crystal, symmetry, experimental value, theory, cell volume per atom [Å³ per atom]
HfTe, P-6m2, -, DFT-PBEsol, 23
ε-dititanium nitride, P4_2/mnm, volume 12.37 Å³/atom (diffraction), r2SCAN+D3(BJ), 12